Calculated properties

Task: estimate the HSE06 result for alpha-MoTe2 (uniaxial strain ε = -1.5% along [0001]).
Answer: computed E_g^dir 1.388 eV
Experimentally, unstrained MoTe2 (P63/mmc) has a smallest direct gap of 1.06 eV (spectroscopic ellipsometry).